{"compound": "Cs3NaMo2O8", "space_group": "P-3m1", "method": "DFT-HSE06", "calculated minimum vertical gap between the valence and conduction bands [eV]": 6.11}
{"compound": "Cs2TiS5", "space_group": "P21", "method": "r2SCAN+rVV10", "average volume per atom [Å^3/atom]": 31.0}
{"compound": "monoclinic CrLa2O6V", "space_group": "P21/c", "method": "r2SCAN+rVV10", "density [g cm⁻³]": 6.72, "formation energy ΔE_cp relative to the most competing phases [meV atom⁻¹]": 3, "atomisation energy per atom [eV per atom]": 6.73}
{"compound": "HfBe2", "space_group": "P6/mmm", "method": "DFT-r2SCAN", "density [g cm⁻³]": 8.33, "formation energy ΔE_cp relative to the most competing phases [meV atom⁻¹]": 3, "atomisation energy per atom [eV per atom]": 4.85, "Fermi-level density of states [per eV per atom]": 0.49, "measured": "density 8.322 g/cm³ (X-ray density)"}
{"compound": "Mn2RhS4", "space_group": "Imma", "method": "r2SCAN+rVV10", "heat of formation [eV per atom]": -0.86}
{"compound": "VCoB2", "space_group": "Amm2", "method": "DFT-r2SCAN", "density [g cm⁻³]": 6.42, "atomisation energy per atom [eV per atom]": 5.93, "Fermi-level density of states [per eV per atom]": 0.53}
{"compound": "rock-salt MgSe", "space_group": "Fm-3m", "method": "DFT-HSE06", "calculated minimum vertical gap between the valence and conduction bands [eV]": 3.59, "measured": "MgSe (zinc blende, F-43m): band gap 4.05 eV (300 K)"}
{"compound": "Y2Ni17", "space_group": "R-3m", "method": "DFT-PBE", "largest site-resolved magnetic moment [Bohr magnetons]": 0.51, "magnetization [T]": 0.34, "spin polarization ratio at the Fermi energy (absolute value) [%]": 68, "energy of the lowest non-ferromagnetic order relative to the ferromagnetic state [meV per magnetic atom]": 17, "measured": "Y2Ni17 (P63/mmc): saturation moment per atom 0.26 μB"}
{"compound": "orthorhombic CaInZn2", "space_group": "Pmma", "method": "DFT-r2SCAN", "net magnetization [μ_B/atom]": 0.00}
{"compound": "orthorhombic NdPtSn", "space_group": "Pnma", "method": "DFT-PBE", "remark": "4f moments left out", "net magnetization [μ_B/atom]": 0.00}
{"compound": "tetragonal Rh4Si4Y", "space_group": "I4/mmm", "method": "the learned potential PET-MAD", "MLIP energy of the lowest competing structure found relative to the crystal (both relaxed with the same MLIP) [meV atom⁻¹]": 40}
{"compound": "NaSbS2", "space_group": "Pc", "system": "gap: HSE06, wavelength: 589, thickness: 500", "method": "DFT-r2SCAN", "calculated Kane energy parameter of the lowest vertical band-to-band transition [eV]": 0.06}
{"compound": "rhombohedral BiMnO3", "space_group": "R3c", "method": "DFT-r2SCAN", "density [g cm⁻³]": 8.44, "atomisation energy per atom [eV per atom]": 4.48, "Fermi-level density of states [per eV per atom]": 0.13, "measured": "BiMnO3 (perovskite): density 8.43 g/cm³ (from unit-cell volume)"}
{"compound": "Ca2VO4", "space_group": "Cmce", "method": "r2SCAN+U", "heat of formation [eV per atom]": -3.03}
{"compound": "orthorhombic GaInS4Si", "space_group": "I222", "method": "DFT-r2SCAN", "heat of formation [eV per atom]": -0.72}
{"compound": "orthorhombic Nb2O4Rb", "space_group": "Cmc21", "method": "DFT-r2SCAN", "heat of formation [eV per atom]": -2.57}
{"compound": "Mn5O8", "space_group": "R-3m", "method": "r2SCAN+U", "average volume per atom [Å^3/atom]": 10.7, "measured": "Mn5O8 (C2/m): volume 10.42 Å³/atom (diffraction)"}
{"compound": "Rb3WO3F3", "space_group": "R3", "method": "r2SCAN+rVV10", "net magnetization [μ_B/atom]": 0.00}
{"compound": "tetragonal F5RbTe", "space_group": "I4mm", "method": "PBE0", "heat of formation [eV per atom]": -2.44}
{"compound": "Cr6Re5C7", "space_group": "P-6m2", "method": "DFT-r2SCAN", "net magnetization [μ_B/atom]": 0.00}
{"compound": "tetragonal Cl4PtTl2", "space_group": "P4/mmm", "method": "DFT-r2SCAN", "net magnetization [μ_B/atom]": 0.00}
{"compound": "monoclinic Fe2MoNa2O5", "space_group": "C2/m", "method": "r2SCAN+U", "density [g cm⁻³]": 5.16, "formation energy ΔE_cp relative to the most competing phases [meV atom⁻¹]": 84}
{"compound": "α-NaO2V", "method": "DFT-PBE", "largest site-resolved magnetic moment [Bohr magnetons]": 1.34, "magnetization [T]": 0.00, "spin polarization ratio at the Fermi energy (absolute value) [%]": 0.0, "energy of the lowest non-ferromagnetic order relative to the ferromagnetic state [meV per magnetic atom]": -61, "measured": "NaO2V (C2/m): ordered moment 0.98 μB (powder, for V)"}
{"compound": "LiNbB3", "space_group": "R-3m", "method": "DFT-r2SCAN", "calculated E_g [eV]": 0.00}